Computed values

crystal & space group & theory & remark & heat of formation [eV atom⁻¹] & measured \\
\hline
Cd1 Hg4 Se1 Te4 & Imm2, #44 & DFT (LDA) & doubtful: it includes the strain energy of another functional's geometry & -0.18 & - \\
Ir5 Nb2 Ta2 & Immm, #71 & DFT-r2SCAN & - & -0.60 & - \\
Ti3Cu4Al2 & P-3m1 & DFT (LDA) & doubtful: it includes the strain energy of another functional's geometry & -0.24 & - \\
Co2 Ge7 Hf4 Ni2 Si1 & Cm, #8 & DFT-HSE06 & - & -0.37 & - \\
NbCuSn & Pnma & r²SCAN+SOC & doubtful: it includes the strain energy of another functional's geometry & -0.05 & - \\
Ir1 Ru5 Ti6 & Immm, #71 & MS-PBEl & doubtful: it includes the strain energy of another functional's geometry & -0.85 & - \\
Ba2AgAuAs2 & P-6m2 & OFR2 & doubtful: it includes the strain energy of another functional's geometry & -0.95 & - \\
MnFe2Ge & F-43m & DFT-r2SCAN & doubtful & -0.05 & - \\
Pt2 Sn5 & R3̄m, #166 & OFR2 & doubtful: it includes the strain energy of another functional's geometry & -0.33 & - \\
Ag4 Ge2 Sr1 & Cmmm, #65 & PET-OMat-S (machine-learned potential) & - & -0.23 & - \\
Ta1 Te3 & P2₁/m, #11 & DFT (LDA) & - & -0.25 & - \\
Sn5 Sr1 Te6 & C2/m, #12 & SG4 & doubtful: it includes the strain energy of another functional's geometry & -0.49 & - \\
Ba2 O6 Sc1 Ti1 & Fm3̄m, #225 & OFR2 & doubtful & -3.14 & - \\
CsKRb2Ca4As4 & I4mm & DFT-r2SCAN & - & -1.04 & - \\
Mn1 N1 Sc3 & R3̄c, #167 & DFT-HSE06 & doubtful: it includes the strain energy of another functional's geometry & -0.81 & - \\
C2 Ge4 Si1 Sn1 & I4̄, #82 & DFT-PBEsol & - & 0.45 & - \\
Ge3 Hf1 Pd3 Sc2 & Amm2, #38 & PET-MAD-S 1.6 (machine-learned potential) & - & -0.94 & - \\
Ga2Si2O7 & C2/m & MACE-MPA-0 (machine-learned potential) & - & -2.47 & - \\
Al1 Ca4 Sn3 & I4/mcm, #140 & BEEF-vdW & doubtful: it includes the strain energy of another functional's geometry & -0.53 & - \\
Y5PdCu4 & P4/mmm & DFT-HSE06 & doubtful: it includes the strain energy of another functional's geometry & -0.41 & - \\
La2Sb & P4/nmm & r²SCAN+SOC & doubtful: it includes the strain energy of another functional's geometry & -1.04 & La2Sb (I4/mmm): formation enthalpy = -293.8 kJ/mol (300 K, direct-reaction isoperibol calorimetry) \\
CaIrO3-type magnesium metagermanate & - & r²SCAN+rVV10 & doubtful: it includes the strain energy of another functional's geometry & -2.33 & MgGeO3 (phase not stated): formation enthalpy = -1208.3 kJ/mol (298 K) \\
As1 Co1 Ni1 & Pnma, #62 & DFT-r2SCAN & - & -0.14 & - \\
Ca1 Mg1 P2 Sr1 & Cmc2₁, #36 & DFT-r2SCAN & - & -1.27 & - \\